Simulation summary

At the rVV10 level, CdZnI₃Br [P1] shows a volume per atom of 37.8 Å³ per atom.

When unstrained Ca2SiO4 (P21/c) is measured, the volume is 12.32 Å³/atom (diffraction). At the rigid-ion Morse (force field) level, K2NiF4-type dicalcium silicate [I4/mmm] (ε_[110] = +1.6%, uniaxial) shows a volume per atom of 11.1 Å³ per atom.

At the DFT (r2SCAN) level, Pd₃Se₂ [R32] (7.5 GPa) shows a volume per atom of 17.7 Å³ per atom.

According to r²SCAN+SOC, BaCaNb₂B₈ [Immm] has a volume per atom of 11.3 Å³ per atom.

According to rigid-ion Morse (force field), inverse spinel zinc orthostannate [Imma] has a volume per atom of 11.3 Å³ per atom.

According to Stillinger-Weber (force field), ordered ZnTe₀.₅Se₀.₅ [Cm] has a volume per atom of 33.2 Å³ per atom.

At the HSE03 level, ordered Ni₄Sn₀.₅Ge₀.₅ [C2/m] shows a volume per atom of 12.8 Å³ per atom.

According to SOGGA, Mg₂Sn₂P₃As [C2] ((001)-plane biaxial strain: +1.5%) has a volume per atom of 25.6 Å³ per atom.

According to DFT (LDA), K₂CdBr₂Cl₂ [C2/m] has a volume per atom of 28.1 Å³ per atom.

At the DFT (r2SCAN) level, GaAl₄PSb₄ [R3m] shows a volume per atom of 27.4 Å³ per atom.

According to r²SCAN+rVV10, WSTe [P6̄m2] has a volume per atom of 21.5 Å³ per atom.

Experimentally, CdSe (P63mc) has a volume of 28.05 Å³/atom (diffraction). At the Stillinger-Weber (force field) level, cadmium selenide [P3₁21] (remark: doubtful) shows a volume per atom of 26.7 Å³ per atom.

According to hybrid DFT (HSE06), HfNbIn [I4mm] has a volume per atom of 20.4 Å³ per atom.

At the DFT (LDA) level, KGaPH [P3m1] shows a volume per atom of 18.7 Å³ per atom.

At the GFN1-xTB (tight binding) level, TiV₂C₂N [C2] shows a volume per atom of 8.7 Å³ per atom.

According to hybrid DFT (HSE06), Ca₃W₂As₆ [I4/mmm] has a volume per atom of 24.6 Å³ per atom.